Computed values

Experiment gives FeS (hexagonal troilite, P-62c) a band gap of 0.04 eV. HSEsol gives iron(II) sulfide (FeS) (space group P6$_{3}$/mmc, no. 194) (remark: doubtful) a calculated smallest direct gap of 0.651 eV.
B3LYP predicts that AlBP$_{2}$ (space group R3m, no. 160) ([1$\bar{1}$00], [0001] shear strain component = +3.6%) has a calculated smallest direct gap of 2.855 eV.
HSE06 gives Ti$_{2}$Pt$_{2}$TlSb (space group I$\bar{4}$2d, no. 122) a calculated smallest direct gap of 1.157 eV.
r2SCAN+D3(BJ) predicts that MoBr$_{6}$ (space group P$\bar{3}$1m, no. 162) (at p = 3 GPa) has a calculated smallest direct gap of 0.173 eV.
HSE06 predicts that InAlPAs (space group Pmc21) has a calculated smallest direct gap of 1.930 eV.
LC-ωPBE gives Sr$_{2}$ScNbO$_{6}$ (space group R$\bar{3}$, no. 148) a calculated smallest direct gap of 10.24 eV.
Measurements on unstrained TlBiS2 (R-3m) find a band gap of 0.4 eV. evGW0@r2SCAN gives thallium bismuth sulfide (TlBiS$_{2}$) (space group R3m, no. 160) (at the lattice parameters of TlBiSe$_{2}$) a calculated smallest direct gap of 1.711 eV.
DD-r2SCANH predicts that InGeS$_{3}$ (space group P$\bar{3}$1m, no. 162) has a calculated smallest direct gap of 2.534 eV.
HSE06+D3(BJ) predicts that phosphorus triiodide (PI$_{3}$) (space group P$\bar{1}$, no. 2) has a calculated smallest direct gap of 2.670 eV.
HISS gives Cs2PbCl2At2 (space group I4/mmm) (at 1.5 GPa) a calculated smallest direct gap of 3.091 eV.
PBEsol gives CdIn4P4Se (space group R3m) a calculated smallest direct gap of 0.416 eV.
r2SCAN+D4 gives Ba$_{2}$CN$_{2}$Br$_{2}$ (space group C2/m, no. 12) (biaxially strained by -0.5% in the (001) plane) a calculated smallest direct gap of 4.519 eV.